## ZrNbO$_4$ [#123], +1.6% uniaxial deformation along [001]
GGA-PBE results
cell volume per atom: 10.9 Å3/atom

## rock salt barium sulfide [#225]
r²SCAN results
cell volume per atom: 33.4 Å3/atom
experiment: volume 32.58 Å³/atom (diffraction)

## cubic strontium hafnate [#221]
AM05 results
cell volume per atom: 13.8 Å3/atom

## LaSi2 [P4132]
GGA-PBEsol results
cell volume per atom: 21.5 Å3/atom

## Ir$_2$PtNiSi$_4$ [#6]
GGA-PBEsol results
cell volume per atom: 13.9 Å3/atom

## B2 CaCd [Pm-3m]
GGA-PBEsol results
cell volume per atom: 26.8 Å3/atom

## ζ′-Au$_5$Sn, biaxially strained by -1.5% in the (0001) plane
GGA-PBE results
cell volume per atom: 18.7 Å3/atom
experiment: unstrained Au5Sn (R32): volume 17.88 Å³/atom (diffraction)

## TaVO$_5$ [#11], at a pressure of 6 GPa
GGA-PBEsol results
cell volume per atom: 12.4 Å3/atom
experiment: TaVO5 (Pnma) at ambient pressure: volume 16.19 Å³/atom (diffraction)

## Pb$_2$CGe [#156]
MACE-MPA-0 (machine-learned potential) results
cell volume per atom: 25.0 Å3/atom

## TiNb$_2$N$_3$ [#12]
GGA-PBE results
cell volume per atom: 10.4 Å3/atom

## indium monotelluride (InTe) [#160]
PET-MAD-S 1.6+D3(BJ) (machine-learned potential) results
cell volume per atom: 35.2 Å3/atom
experiment: InTe (Fm-3m): volume 29.22 Å³/atom (diffraction)

## GeSi$_2$O$_6$ [#21], biaxially strained by +2.4% in the (100) plane
GGA-PBEsol results
cell volume per atom: 15.0 Å3/atom

## Li$_2$LuCl$_5$ [#87], -0.75% uniaxial deformation along [110]
MACE-MPA-0+D3(BJ) (machine-learned potential) results
cell volume per atom: 23.3 Å3/atom

## AlB$_5$N$_3$Sb$_3$ [#5]
PBE+D3(BJ) results
cell volume per atom: 18.3 Å3/atom

## chalcopyrite BeGeP$_2$, +3% uniaxial deformation along [001]
RPBE results
cell volume per atom: 18.4 Å3/atom

## Hf3Al3C5 [P63/mmc], -2% biaxial strain in the (0001) plane
r²SCAN results
cell volume per atom: 11.5 Å3/atom